Calculated properties

Formula & Space group & System & Method & Remark & Volume [Å³/atom] & experiment \\
\hline
tetragonal SnO & - & +0.8% biaxial strain in the (001) plane & PBE+D3(BJ) & - & 17.7 & unstrained SnO (P4/nmm): volume = 17.48 Å³/atom (diffraction) \\
Cr$_{2}$Cu$_{2}$C & P4/mmm & - & PBE & not the ground state; doubtful & 12.0 & - \\
SiC$_{3}$ & P$\bar{4}$m2 & - & PET-OMat-S (machine-learned potential) & - & 8.1 & - \\
AgCrSeTe & R3m & +1.5% biaxial strain in the (0001) plane & MACE-MPA-0 (machine-learned potential) & - & 29.2 & - \\
Ag$_{2}$Co$_{7}$Sn$_{3}$ & P3m1 & - & MACE-MPA-0 (machine-learned potential) & - & 14.6 & - \\
rutile SnO2 & P42/mnm & +2.4% biaxial strain in the (110) plane & SevenNet-l3i5 (machine-learned potential) & - & 13.1 & unstrained SnO2 (P42/mnm): volume = 11.97 Å³/atom (diffraction) \\
IrPtSi$_{2}$ & Pmm2 & - & PBE & - & 14.4 & - \\
YLuCl$_{6}$ & C2 & +1% uniaxial strain along [100] & PBE+D3(BJ) & - & 29.6 & - \\
Nb$_{3}$MoO$_{8}$ & Cmmm & -1% biaxial strain in the (100) plane & r2SCAN & - & 11.6 & - \\
rhombohedral Sb & R$\bar{3}$m & -2% biaxial strain in the (10-10) plane & vdW-DF-C09 & - & 30.1 & unstrained Sb (R-3m): volume = 30.21 Å³/atom (299 K, diffraction) \\
CdZn$_{3}$O$_{4}$ & R3m & +0.75% biaxial strain in the (0001) plane & MACE-MPA-0+D3(BJ) (machine-learned potential) & - & 13.3 & - \\
Cd3HgS4 & P3m1 & - & MACE-MPA-0+D3(BJ) (machine-learned potential) & - & 25.5 & - \\
InN & - & - & PW91 & - & 15.9 & volume = 15.39 Å³/atom (diffraction) \\
cubic Laves phase MgZn$_{2}$ & - & started as R32 & PET-OMAD-S (machine-learned potential) & - & 15.9 & MgZn2 (P63/mmc): volume = 16.23 Å³/atom (diffraction) \\
ZrMoN$_{2}$ & R$\bar{3}$m & -0.75% biaxial strain in the (10-10) plane & PET-OMat-S (machine-learned potential) & - & 11.0 & - \\
SbI$_{3}$ & P6$_{3}$ & - & AM05 & - & 46.1 & SbI3 (R-3): volume = 42.20 Å³/atom (diffraction) \\